When Fe2CoAl8 (space group C2/m, No. 12) is calculated with r²SCAN, the compression modulus is 109 GPa. We ran G0W0 with the Bethe-Salpeter equation (from r2SCAN) on Ruddlesden-Popper Sr2TiO4 (space group I4/mmm) (remark: estimated for the indirect exciton, with the direct one at 3.87 eV) and found that its calculated E_g^opt (G0W0+BSE) is 3.58 eV. Measurements on it find a band gap of 3.25 eV (powder, photoelectrochemical photocurrent spectrum). We ran r²SCAN on HfZrSiN4 (space group Imma, No. 74) and found that its ρ is 7.20 g/cm³, its cohesive energy is 6.49 eV per atom and its DOS at E_F is 0.137 per eV per atom. When the (10-11) surface of TlMg13Te7Se7 (space group R3) is calculated with r²SCAN (remark: may be polar), the surface energy is 0.44 J m⁻². When Rb2LiNbTe4 (space group Fddd, No. 70) is calculated with a learned potential, on slabs that it relaxed and DFT didn't, the average surface energy of the equilibrium crystal shape from slabs relaxed with a machine-learned potential rather than DFT is 0.21 J m⁻², the percentage area of the dominant form in the equilibrium habit, from slabs optimised with a machine-learned interatomic potential and not DFT is 42 %, the flatness of the equilibrium crystal shape from slabs relaxed with a machine-learning potential rather than DFT is 1.1, the equilibrium crystal shape (ECS) elongation from MLFF-relaxed slabs without DFT relaxation is 1.72 and the Wulff particle sphericity Ψ (surface slabs relaxed by a machine-learning force field, not DFT) is 0.86. When a ZrZn3(21-30) slab (space group P63/mmc, No. 194) is calculated with r²SCAN, the work function Φ is 4.42 eV. We ran r²SCAN on CeHf6O9N3 (space group P1, No. 1) (remark: the magnetic order is undecided) and found that its magnetic moment is 0.05 μ_B/atom. We ran r²SCAN on a Ta2C3(110) slab (space group I-43d, No. 220) (remark: perhaps lowered by a distortion) and found that its surface energy is 1.23 J m⁻². We ran r²SCAN on KRh2P2 (space group I4/mmm, No. 139) and found that its mean atomic volume is 20.0 Å³/atom. In the lab, KRh2P2 (I4/mmm) shows a volume of 19.59 Å³/atom (diffraction). When Sc4CoIr (space group F-43m, No. 216) is calculated with r²SCAN, the ρ is 6.39 g/cm³, the decomposition energy (negative if stable) is 111 meV per atom, the cohesive energy is 5.11 eV per atom and the DOS at E_F is 0.86 per eV per atom. When HoSc3Se (space group Pbcm, No. 57) is calculated with r²SCAN, the mean atomic volume is 24.8 Å³/atom. When CuS4O13 (space group C2/c, No. 15) is calculated with r2SCAN+U+rVV10, the ΔH_f is -1.25 eV per atom.